Simulation summary

Y<sub>2</sub>Ru<sub>2</sub>Zn [#71], +3.6% shear strain between [010] and [100] by r2SCAN (remark: without LO-TO splitting) => top zone-centre optical mode 211 cm^-1
Mo<sub>2</sub>RhNi [#123] by PBEsol (remark: without LO-TO splitting) => top zone-centre optical mode 220 cm^-1
MgTlAsCl<sub>6</sub> [#149], on the lattice of MgTlSbCl6 by LDA (remark: doubtful: it relaxed to a cell whose proportions differ from the given one's by over 8%; without LO-TO splitting) => top zone-centre optical mode 295 cm^-1
Ba2AgAu4Sb3 [P-4m2] by PBEsol (remark: without LO-TO splitting) => top zone-centre optical mode 166 cm^-1
Pt<sub>2</sub>NiCuAl<sub>2</sub> [#160] by r2SCAN (remark: without LO-TO splitting) => top zone-centre optical mode 328 cm^-1
Rb<sub>2</sub>PdF<sub>3</sub>Br [#38] by r2SCAN (remark: without LO-TO splitting) => top zone-centre optical mode 506 cm^-1
In<sub>4</sub>As<sub>2</sub>NP [#8], at 1 GPa by PBEsol (remark: without LO-TO splitting) => top zone-centre optical mode 461 cm^-1
CrIr<sub>3</sub> [#221], +3% uniaxial strain along [111], other dimensions held by MACE-MPA-0 (machine-learned potential) (remark: without LO-TO splitting) => top zone-centre optical mode 173 cm^-1
CV2 [P-3m1], -2.4% uniaxial strain along [11-20] by r2SCAN (remark: without LO-TO splitting) => top zone-centre optical mode 713 cm^-1
Ti<sub>2</sub>CuPdAl<sub>2</sub> [#12] by PBEsol (remark: without LO-TO splitting) => top zone-centre optical mode 490 cm^-1
ScSn<sub>2</sub> [#63] by r2SCAN (remark: without LO-TO splitting) => top zone-centre optical mode 218 cm^-1
PdFeOTe [#129], -1% uniaxial strain along [110] by r2SCAN (remark: doubtful: it relaxed to a cell whose proportions differ from the given one's by over 8%; without LO-TO splitting) => top zone-centre optical mode 545 cm^-1
CsK<sub>4</sub>CuO<sub>2</sub>Se [#123], -1.5% uniaxial strain along [001] by PBEsol (remark: without LO-TO splitting) => top zone-centre optical mode 645 cm^-1
MoPd<sub>3</sub> [#166], +6.75% shear strain between [1-100] and [11-20] by PBEsol (remark: without LO-TO splitting) => top zone-centre optical mode 240 cm^-1
Cu<sub>2</sub>InAlS<sub>4</sub> [#121], -3% uniaxial strain along [001] by HSE06 (remark: without LO-TO splitting) => top zone-centre optical mode 451 cm^-1
rock-salt cadmium monoxide, +1.6% biaxial strain in the (001) plane, other dimensions held by PBEsol (remark: without LO-TO splitting) => top zone-centre optical mode 262 cm^-1 [experiment: unstrained CdO (rocksalt, Fm-3m): highest zone-centre phonon 262 cm⁻¹ (infrared measurements)]
rock-salt InN [Fm-3m], +4.5% shear strain between [110] and [001] by MACE-MPA-0 (machine-learned potential) (remark: without LO-TO splitting) => top zone-centre optical mode 213 cm^-1 [experiment: InN (F-43m): highest zone-centre phonon 457 cm⁻¹ (film, Raman scattering)]
LiHg<sub>2</sub>BSe<sub>4</sub> [#82], -1.5% biaxial strain in the (001) plane by HSE06 (remark: without LO-TO splitting) => top zone-centre optical mode 594 cm^-1
TeSnO<sub>4</sub> [#198] by PBEsol (remark: without LO-TO splitting) => top zone-centre optical mode 748 cm^-1
Zr2MoWGe4Si4 [C222] by PET-OMat-S (machine-learned potential) (remark: without LO-TO splitting) => top zone-centre optical mode 391 cm^-1
K2AlH5 [P4/mmm] by HSE12 (remark: without LO-TO splitting) => top zone-centre optical mode 1530 cm^-1
NaLiZnSe2 [P3m1, trigonal] by PET-OMat-S (machine-learned potential) (remark: without LO-TO splitting) => top zone-centre optical mode 365 cm^-1
Hg<sub>7</sub>Sn [#225] by PBEsol (remark: without LO-TO splitting) => top zone-centre optical mode 97 cm^-1
Tl<sub>2</sub>Ga<sub>2</sub>S<sub>3</sub>Te [#156], at 1.5 GPa by rVV10 (remark: without LO-TO splitting) => top zone-centre optical mode 262 cm^-1
Mg<sub>2</sub>ZnPb<sub>3</sub>Se<sub>3</sub>Te<sub>3</sub> [#157] by HISS (remark: without LO-TO splitting) => top zone-centre optical mode 247 cm^-1
NbRu<sub>2</sub>Ni [#123] by HSE03 (remark: without LO-TO splitting) => top zone-centre optical mode 245 cm^-1
KRb3Sr4Bi4 [I4mm], +3.6% biaxial strain in the (001) plane, other dimensions held by PBEsol (remark: without LO-TO splitting) => top zone-centre optical mode 134 cm^-1
TiAu<sub>2</sub>Al [#194] by PET-OMat-S (machine-learned potential) (remark: without LO-TO splitting) => top zone-centre optical mode 291 cm^-1
NbV<sub>3</sub>Ni<sub>2</sub> [#42] by PBEsol (remark: without LO-TO splitting) => top zone-centre optical mode 388 cm^-1
MoPtTe<sub>4</sub> [#164] by rVV10 (remark: without LO-TO splitting) => top zone-centre optical mode 201 cm^-1
LaNiCuGa [#160], -3% uniaxial strain along [1-100] by r2SCAN (remark: without LO-TO splitting) => top zone-centre optical mode 254 cm^-1
CoAgSn<sub>4</sub> [#123] by PBEsol (remark: without LO-TO splitting) => top zone-centre optical mode 173 cm^-1